{"formula": "W3SiGe5", "sg": "No. 5", "case": "+5.4% shear strain between [001] and [010]", "xc": "SG4", "remark": "without LO-TO splitting", "highest Γ-point phonon frequency [cm⁻¹]": 359}
{"formula": "Na2AgCl3", "sg": "No. 71", "case": "-1% biaxial strain in the (001) plane", "xc": "PBEsol", "remark": "without LO-TO splitting", "highest Γ-point phonon frequency [cm⁻¹]": 210}
{"formula": "cinnabar cadmium telluride", "sg": "No. 152", "case": "-1.2% biaxial strain in the (10-10) plane", "measured": "unstrained CdTe (F-43m): highest zone-centre phonon = 141 cm⁻¹ (Raman scattering)", "xc": "PET-MAD-S 1.6 (machine-learned potential)", "remark": "without LO-TO splitting", "highest Γ-point phonon frequency [cm⁻¹]": 164}
{"formula": "MgTiCu2", "sg": "No. 225", "xc": "r²SCAN", "remark": "without LO-TO splitting", "highest Γ-point phonon frequency [cm⁻¹]": 306}
{"formula": "RuPt", "sg": "P4/nmm", "xc": "r²SCAN", "remark": "without LO-TO splitting", "highest Γ-point phonon frequency [cm⁻¹]": 241}
{"formula": "InMnP", "sg": "No. 129", "case": "on the lattice of MgMnP", "xc": "HSE06", "remark": "doubtful; without LO-TO splitting", "highest Γ-point phonon frequency [cm⁻¹]": 277}
{"formula": "Ti6AgAl", "sg": "No. 187", "xc": "PBEsol", "remark": "without LO-TO splitting", "highest Γ-point phonon frequency [cm⁻¹]": 306}
{"formula": "B4PAsSb2", "sg": "No. 160", "xc": "PBEsol", "remark": "without LO-TO splitting", "highest Γ-point phonon frequency [cm⁻¹]": 759}
{"formula": "LaGaAl", "sg": "No. 194", "xc": "PET-OMat-S (machine-learned potential)", "remark": "without LO-TO splitting", "highest Γ-point phonon frequency [cm⁻¹]": 319}
{"formula": "BiSe2S3F", "sg": "P1", "xc": "rVV10", "remark": "without LO-TO splitting", "highest Γ-point phonon frequency [cm⁻¹]": 420}
{"formula": "Hf2Sn", "sg": "No. 65", "case": "-1% biaxial strain in the (100) plane", "xc": "r²SCAN", "remark": "without LO-TO splitting", "highest Γ-point phonon frequency [cm⁻¹]": 180}
{"formula": "YGe3", "sg": "No. 63", "case": "+1.6% biaxial strain in the (010) plane", "xc": "r²SCAN", "remark": "without LO-TO splitting", "highest Γ-point phonon frequency [cm⁻¹]": 257}